Calculated properties

crystal, symmetry, system, method, remark, result, experimental value
PdPtGeSi, "Pm, monoclinic", superlattice with 1/1 periodicity, revPBE, -, density of states within about 0.4 eV of the Fermi level 0.280 states/eV per atom, -
Mg3Zn3SSe5, "Cm, monoclinic", superlattice with 1/1 periodicity, r2SCAN, -, calculated band gap 2.3 eV, -
In2AlAs2Sb, "P3m1, trigonal", -, PBEsol, -, lattice constant a 4.325 Å; lattice constant c 10.55 Å; density 5.133 g/cm³; mean distance to the nearest neighbour 2.578 Å; mean distance from Al to its 4 nearest neighbours 2.603 Å, -
TiAlW4, Cmme, 2 + 2 superlattice, PBEsol, -, mean distance from Al to its 8 nearest neighbours 2.708 Å, -
Nb6AlGa intermetallic, "Pm-3, cubic", superlattice with 1/1 periodicity, PBE, -, density of states within about 0.4 eV of the Fermi level 1.233 states/eV per atom, -
alpha-ThSi2-type lanthanum digermanide, -, -, PBE+D3, doubtful: it includes the strain energy of another functional's geometry, formation energy -0.7 eV per atom, -
TaO2F (tantalum dioxide fluoride), "P4/mmm, tetragonal", -, r2SCAN, doubtful: it includes the strain energy of another functional's geometry, formation energy -3.1 eV per atom, -
AsSbSe2Te, -, nanosheet, r2SCAN, doubtful, electron affinity 4.7 eV, -
CdSeO4 (cadmium selenate), "Cmcm, orthorhombic", -, MACE-MPA-0 (machine-learned potential), -, formation energy -1.0 eV per atom, CdSeO4 (phase not stated): formation enthalpy = -151.3 kcal/mol (298 K)
InGaTe2, -, "sheet, two layers, parallel, Te over Te", PBEsol+D4, doubtful, electron affinity 3.9 eV, -
AlAg intermetallic, "Pbcm, orthorhombic", superlattice with 2/2 periodicity, PBEsol, -, volume 16 Å³ per atom, AlAg (R-3m): volume = 17.18 Å³/atom (diffraction)
In2GaAlSb2As2, "P1, triclinic", superlattice with 2/2 periodicity, PBE, -, density 5.026 g/cm³; mean distance to the nearest neighbour 2.603 Å; lattice constant a 7.200 Å; lattice constant b 7.540 Å; lattice constant c 8.760 Å; mean distance from As to its 4 nearest neighbours 2.605 Å, -
NbNI, -, "sheet, two layers, parallel, I over I", PBE+D3(BJ), -, lattice constant a 3.350 Å; mean distance to the nearest neighbour 2.351 Å; height between the outermost atoms 20.33 Å; spacing of the two layers' centres 12.10 Å, -
Ti2Ta2CN, Cmmm, 1 + 1 superlattice, PET-OMat-S (machine-learned potential), -, volume 13 Å³ per atom, -
In3Ga3P5As, Cm, 1 + 1 superlattice, PBE, -, hole mass (harmonic mean over directions) 0.149 m_e, -
MgZnO2 (magnesium zinc oxide), "Pmc21, orthorhombic", -, HSE06, -, calculated band gap 3.8 eV, "MgZnO2 (alloy, P63mc): band gap = 4.5 eV (film)"
Bi2Te2S, -, "nanosheet, bilayer, one layer rotated by 180°, Te directly above Te", PBE+D3(BJ), -, binding energy of the two layers 0.233 J/m², -
Si6GeCSn4, "Pmn21, orthorhombic", superlattice with 2/2 periodicity, PBEsol, -, volume 22 Å³ per atom, -
InGaAl2As3Sb, "P21, monoclinic", superlattice with 2/2 periodicity, PBE, doubtful: it includes the strain energy of another functional's geometry, formation energy -0.3 eV per atom, -
Pb2Cd2Se2TeS, "Pm, monoclinic", superlattice with 1/1 periodicity, r2SCAN, -, electron effective mass 0.20 electron masses, -
SbGaSe2S, -, "sheet, two layers, parallel, Se over S", PBE+D3(BJ), doubtful, electron affinity 4.9 eV, -
Bi2Te3 (dibismuth tritelluride), -, "nanosheet, two monolayers stacked with a 180° twist, tellurium above deeper-lying tellurium", rSCAN, doubtful, electron affinity 4.3 eV, -
Mn2NiCuBiSb, "Pmm2, orthorhombic", superlattice with 1/1 periodicity, PBEsol, -, volume 18 Å³ per atom, -
Pb2CSi, "R3m, rhombohedral", -, PBEsol, -, density 7.925 g/cm³; mean distance to the nearest neighbour 2.393 Å; lattice constant a 4.021 Å; lattice constant c 20.40 Å; mean distance from Si to its 4 nearest neighbours 2.621 Å, -
GaSe, -, "sheet, two layers, parallel, Se over Se", PBE+D3(BJ), -, lattice constant a 3.767 Å; mean distance to the nearest neighbour 2.461 Å; height between the outermost atoms 13.41 Å; spacing of the two layers' centres 8.591 Å, -
MoTe2, -, "sheet, two layers, parallel, Te over Te", rev-vdW-DF2, -, ionization energy 5.1 eV, -
PdFeCoNi intermetallic, "Pmmm, orthorhombic", -, r2SCAN, -, magnetic moment 1.5 μB per atom, "PdFeCoNi (alloy, Fm-3m): saturation moment per atom = 1.453 μB (50 K, isothermal magnetization)"
SrGe2, P6/mmm, -, r2SCAN, doubtful: it includes the strain energy of another functional's geometry, formation energy -0.5 eV per atom, -
SrNaInHg intermetallic, "P4/nmm, tetragonal", superlattice with 1/1 periodicity, r2SCAN, -, volume 29 Å³ per atom, -
SrCaCo2O4 (strontium calcium cobalt oxide), "P4/mmm, tetragonal", superlattice with 1/1 periodicity, WC, -, calculated band gap 0.0 eV, -
half-Heusler LuPtBi, -, -, r2SCAN, -, density of states within about 0.4 eV of the Fermi level 0.077 states/eV per atom, -
Al2AsPS4Se4, P-4, 2 + 2 superlattice, PET-MAD-S 1.6+D3(BJ) (machine-learned potential), -, elastic constant C44 9.84 GPa, -